Crystal & Space group & System & Functional & Remark & Result & observed \\
\hline
hexagonal In3GaSe4 & P-6m2 & substitutional S impurity at the Se site (S_Se) (site 1 of 4), 1 in 24 & GW (G₀W₀@r²SCAN) & - & calculated widest gap in the density of states around E_F 1.446 eV; calculated E_gap (HOMO-LUMO) 1.446 eV & - \\
GeBi4Te7 & P-3m1 & - & HSE06 hybrid DFT & - & calculated widest gap in the density of states around E_F 0.904 eV; calculated E_gap (HOMO-LUMO) 0.904 eV & band gap = 0.17 eV (layered, alternating Bi2Te3 quintuple and GeBi2Te4 septuple layers, PbBi4Te7 type, single crystal, 23 K, ARPES) \\
trigonal Mo4SSe6Te & P3m1 & - & SCAN & - & calculated widest gap in the density of states around E_F 0.356 eV; calculated E_gap (HOMO-LUMO) 0.356 eV & - \\
cubic lithium orthoniobate & I-43m & substitutional Zn impurity at the Nb site (Zn_Nb), 1 in 4 & r2SCAN meta-GGA & - & calculated widest gap in the density of states around E_F 3.337 eV; calculated E_gap (HOMO-LUMO) 0.000 eV & - \\
tetragonal Cs2MoF5 & P4/mmm & neutral F-site vacancy (V_F) (6-fold site), 32-atom cell & DFT (PBEsol) & doubtful & calculated widest gap in the density of states around E_F 1.000 eV & - \\
MgBe2Se3 & Cc & - & TASK & - & calculated widest gap in the density of states around E_F 4.115 eV; calculated E_gap (HOMO-LUMO) 4.115 eV & - \\
orthorhombic NaCaVO4 & Cmcm & - & DD-RSH-CAM & - & calculated widest gap in the density of states around E_F 7.699 eV; calculated E_gap (HOMO-LUMO) 7.699 eV & - \\
triclinic Ga3Al5P4As4 & P1 & substitutional Si impurity at the Ga site (Si_Ga) (site 3 of 3), 1 in 6 & HSE06 hybrid DFT & - & calculated widest gap in the density of states around E_F 1.673 eV; calculated E_gap (HOMO-LUMO) 0.000 eV & - \\
alpha-lithium nitridovanadate & - & neutral vanadium-site vacancy (v_V), 48-atom cell & HSE06 hybrid DFT & - & calculated widest gap in the density of states around E_F 2.094 eV; calculated E_gap (HOMO-LUMO) 0.080 eV; net spin magnetization integrated over the cell 5 μB; max. atomic spin moment m_s 0.932 μB & - \\
orthorhombic Sc7AlN8 & Pmmm & neutral Al-on-Sc antisite (Al_Sc) (site 4 of 4), 32-atom cell & rSCAN & - & calculated widest gap in the density of states around E_F 0.618 eV; calculated E_gap (HOMO-LUMO) 0.618 eV & - \\
hexagonal cesium magnesium bromide & P63/mmc & neutral interstitial Br (Br_i), 30-atom cell & HSE06 hybrid DFT & - & calculated widest gap in the density of states around E_F 2.836 eV; calculated E_gap (HOMO-LUMO) 1.684 eV; net spin magnetization integrated over the cell 1 μB; max. atomic spin moment m_s 0.378 μB & - \\
triclinic W3MoS5Te3 & P1 & substitutional P impurity at the S site (P_S) (site 4 of 5), 1 in 10 & r²SCAN+D3(BJ) & - & calculated widest gap in the density of states around E_F 0.731 eV; calculated E_gap (HOMO-LUMO) 0.000 eV & - \\